We ran r2SCAN on the Pt-Be-Al compound PtBe2Al in I4/mmm and found that its formation energy is -0.53 eV per atom.

When the V-Mn compound V7Mn in Im-3m is calculated with PBEsol, the volume is 12.5 Å³ per atom.

When the lithium manganese copper phosphide LiMn3CuP3 in Pmn2_1 is calculated with r2SCAN, the net magnetic moment is 0.00 μB per atom.

When La2GeI2 in P-3m1 is calculated with r²SCAN+rVV10, the formation energy is -1.49 eV per atom.

When CuC3NH4I in P-1 is calculated with r²SCAN+rVV10, the formation energy is -0.11 eV per atom.

We ran r2SCAN on the strontium calcium cobalt nitride SrCaCo2N2 in Pmmm and found that its largest atomic moment is 1.36 μB, its magnetisation is 0.00 T and its lead of parallel spins over the best other order is -321 meV per magnetic atom.

We ran r2SCAN on Co4H in Ibam and found that its largest atomic moment is 1.99 μB, its magnetisation is 1.78 T, its size of the spin polarisation at Fermi level is 65 % and its lead of parallel spins over the best other order is 31 meV per magnetic atom.

We ran r2SCAN on Rh4Bi2SbAs in Pm and found that its formation energy is -0.34 eV per atom.

When SbNH2Cl8 in C2 is calculated with r²SCAN+D4, the volume is 22.8 Å³ per atom.

We ran r²SCAN+rVV10 on Cr2BrCl5 in Cm and found that its volume is 22.9 Å³ per atom.

Measurements on SnF4 (I4/mmm) find a formation enthalpy of -1188 kJ/mol (298.15 K). We ran r²SCAN+rVV10 on SnF4 in I41/amd and found that its formation energy is -2.68 eV per atom.

When CaBr2F8 in P4/mcc is calculated with BEEF-vdW, the formation energy is -1.81 eV per atom.

Measurements on LuOBr (P4/nmm) find a volume of 19.73 Å³/atom (293 K, diffraction). When LuOBr in P4/nmm is calculated with r2SCAN, the volume is 20.3 Å³ per atom.

When InBF4 in Pnma is calculated with r2SCAN, the density is 3.62 g/cm³, the energy above competing phases is -104 meV/atom and the cohesive energy is 4.74 eV/atom.

We ran PBE on the Tm-Ag-In compound Tm2Ag5In in R-3m (spin-unpolarized) and found that its shear modulus is 17 GPa and its Young's modulus is 46 GPa.

We ran PBEsol+U+V (U and V by linear response) on 2H-BaCoO3 in P6_3/mmc (element: Co) and found that its largest moment of an atom by PBEsol+U+V is 1.22 μB.

When BaPbP2S6 in Pc is calculated with r²SCAN+rVV10, the volume is 24.5 Å³ per atom.

When tetragonal TlInSe2 in I4/mcm is calculated with a fit to the RPA's screening (on r²SCAN's bands), the inverse range of the screening is 1.19 Å⁻¹.

When the cesium palladium ruthenium fluoride CsPdRuF6 in Imma is calculated with r2SCAN, the net magnetic moment is 0.33 μB per atom.

In experiments on IrF6 (Pnma), the volume is 14.22 Å³/atom (diffraction). When the iridium fluoride IrF6 in R-3 is calculated with HSE06, the volume is 19.5 Å³ per atom.

We ran r²SCAN+U on Mg2NiCo2O5 in P-1 and found that its largest atomic moment is 2.61 μB, its magnetisation is 0.74 T and its lead of parallel spins over the best other order is -33 meV per magnetic atom.

We ran r²SCAN+U fit to orders on the potassium cobalt chloride KCoCl3 in Pm-3m and found that its magnon bandwidth by the fit to orders is 53 meV, its Curie-Weiss temperature by the fit to orders is -370 K, its magnon speed by the fit to orders is 22.6 km/s and its mean-field Néel temperature by the fit to orders is 306 K.

When Li2ScCuAs2 in P3m1 is calculated with r2SCAN, the net magnetic moment is 0.00 μB per atom.

We ran r2SCAN on LiTiSi2O6 in C2/c and found that its formation energy is -2.97 eV per atom.

When the lanthanum rhodium phosphide La2Rh4P3 in I-4m2 is calculated with r2SCAN, the density is 8.05 g/cm³, the cohesive energy is 5.66 eV/atom and the states at Fermi level is 0.28 per eV per atom.

When La2GeAs in Cmcm is calculated with r2SCAN, the formation energy is -1.37 eV per atom.

When CsMgFeSe2S in Cmcm is calculated with r²SCAN+rVV10, the formation energy is -1.14 eV per atom.

When CaBi2Te4 in R-3m is calculated with rev-vdW-DF2, the computed band gap is 0.84 eV.

When C8H7ONS in Pc is calculated with r²SCAN+D4, the net magnetic moment is 0.00 μB per atom.

When tetragonal Pt2MnGa is calculated with r2SCAN, the largest atomic moment is 3.99 μB, the magnetisation is 0.87 T, the size of the spin polarisation at Fermi level is 18 % and the lead of parallel spins over the best other order is 48 meV per magnetic atom.

When TlHg2GaSe4 in I222 (gap: HSE06, wavelength: 589, thickness: 500) is calculated with r²SCAN with independent particles and HSE06's gap, where absorption reaches 1 per μm (remark: by direct transitions alone, 0.73 eV above the indirect gap), the photon energy at which absorption reaches 1 per μm is 2.53 eV.

When BaCuO2 in Cmcm is calculated with PBEsol, the width W of the frontier d bands is 0.93 eV, the strongest hopping in the frontier d bands is 0.083 eV and the spread of the frontier d orbitals' levels is 0.00 eV.